Crystal, Symmetry, measured, Functional, Volume [Å³/atom]
fcc Al, -, volume 16.60 Å³/atom (diffraction), DFT-PBEsol, 16.2
Dy2Si2O7, "C2/m, #12", "Dy2Si2O7 (P-1): volume 12.03 Å³/atom (293 K, diffraction)", DFT-r2SCAN, 13.1